First-principles data

* Zr₂TaNbGe₂ (zirconium tantalum niobium germanide) [Immm]: HSE atomic volume 18.5 Å³/atom
* SO₂ [Ama2]: GGA-PBEsol atomic volume 15.2 Å³/atom; vs measured: SO2 (Aea2): volume 18.45 Å³/atom (143 K, diffraction)
* Sn₅GeSi₄C₂ [Cm], +1% (001) biaxial strain: r²SCAN atomic volume 22.1 Å³/atom
* Nb₁₁Os intermetallic [Immm]: MACE-MPA-0 (machine-learned potential) atomic volume 17.7 Å³/atom